First-principles data

Q: What does HSE06@PBE give for a (0 0 1)-oriented orthorhombic CsAlBr₄ surface (Pnma, #62) (5.1 Å thick film)?
A: The computed minimum direct band gap is 5.644 eV.

Q: What does revTPSS give for CsNiCl3-type CsCdBr₃?
A: The computed minimum direct band gap is 3.218 eV.
As measured, it has an optical gap of 4.1 eV (experimental value quoted from earlier work).